Compound & Space group & System & Theory & Remark & Result & experimental value \\
\hline
Cu4SrP2 & R-3m & - & HSE06 hybrid DFT & - & density of states within about 0.2 eV of the Fermi level 0.096 states/eV per atom & - \\
ZnPt4Ag3 & I4/mmm & keeping the Mg3Pt4Zn lattice & PET-OMAD-S (machine-learned potential) & - & lowest optical phonon at the zone centre (negative if imaginary) 83.43 cm⁻¹ & - \\
Ba2RuRhGe2 & P-4m2 & +1% uniaxial strain along [100], other dimensions held & DFT (PBEsol) & - & lowest optical phonon at the zone centre (negative if imaginary) 71.53 cm⁻¹ & - \\
MoTiZr & P3m1 & - & DFT-LDA & - & density of states within about 0.2 eV of the Fermi level 1.021 states/eV per atom; mean Fermi velocity 2.741 10⁵ m/s & - \\
Ta2Te3Se & P-3m1 & - & r²SCAN+D3(BJ) & - & density of states within about 0.4 eV of the Fermi level 0.510 states/eV per atom; highest zone-centre vibration of the computed cell 231.7 cm⁻¹; energy of mixing from TaSe2 and TaTe2 in the P-3m1 structure 7.681 meV/atom & - \\
Y6Sb3AsSe2 & C2 & - & DFT (PBEsol) & - & density of states within about 0.4 eV of the Fermi level 0.309 states/eV per atom; shear modulus (Hill average) 45.09 GPa; Young's modulus (Hill average) 112.3 GPa; highest zone-centre vibration of the computed cell 210.9 cm⁻¹; energy of mixing from Y3Sb2Se and Y3As2Se in the Immm structure 9.221 meV/atom; Poisson's ratio (Hill average) 0.245 & - \\
Cs2NaInI4 & P2/m & - & DFT (PBEsol) & - & volume 45 Å³ per atom & - \\
α-Ti & P63/mmc & -2.4% uniaxial strain parallel to [1-100] & GFN1-xTB (tight binding) & - & energy relative to the unstrained cell 5.058 meV/atom; uniaxial stress, positive in tension -4.158 GPa & - \\
In5P2As3 & C2 & - & GFN1-xTB (tight binding) & - & elastic Debye temperature 208.4 K & - \\
GaCuHf2 & Amm2 & - & r²SCAN+SOC & - & calculated band gap 0.0 eV & - \\
BiSbTe2S & P2/m & - & HSE03 & - & calculated smallest direct gap 0.480 eV & - \\
Hf3ZrCN2 & I4mm & on the lattice of Hf3NbCN2 & HSEsol & - & density of states within about 0.2 eV of the Fermi level 0.378 states/eV per atom & - \\
Ga2Ag2La & I4/mmm & - & revTPSS & - & volume 20 Å³ per atom & - \\
BaCaIr2Ge6 & Amm2 & - & HSE06 hybrid DFT & - & density of states within about 0.2 eV of the Fermi level 0.312 states/eV per atom & - \\
ThOHCl & R-3m & - & SevenNet-0+D3(BJ) (machine-learned potential) & - & volume 17 Å³ per atom & - \\
hexagonal FeGe & P6/mmm & - & PET-OMat-S (machine-learned potential) & without LO-TO splitting & highest zone-center phonon 311 cm⁻¹ & FeGe (cubic B20, P213): highest zone-centre phonon = 290 cm⁻¹ (single crystal, far-infrared reflectivity) \\
thortveitite-type In2Ge2O7 & - & strained +2.4% in shear between [100] and [010] & r2SCAN meta-GGA & without LO-TO splitting & highest zone-center phonon 1020 cm⁻¹ & - \\
AgLa2Mg & Fm-3m & - & HSE06 hybrid DFT & - & lowest optical phonon at the zone centre (negative if imaginary) 58.04 cm⁻¹ & - \\
Au2GaSb & R-3m & - & BEEF-vdW & - & calculated band gap 0.0 eV & - \\
Al4Ru5Ta & P4/mmm & - & PET-OMat-S (machine-learned potential) & - & formation energy -0.6 eV per atom & - \\
Ag2Ni3Mg & P-3m1 & keeping the MgPd3Ag2 lattice & WC & - & calculated band gap 0.0 eV & - \\
Ni2SrSi & R-3m & - & HSE06 hybrid DFT & without LO-TO splitting & highest zone-center phonon 354 cm⁻¹ & - \\
ZnPtNb & Cmcm & - & MACE-MPA-0 (machine-learned potential) & doubtful: it relaxed to a cell whose proportions differ from the given one's by over 8% & volume 16 Å³ per atom & - \\
In7P2As3Sb2 & R3m & - & DFT-LDA & doubtful: it includes the strain energy of another functional's geometry & formation energy -0.1 eV per atom & - \\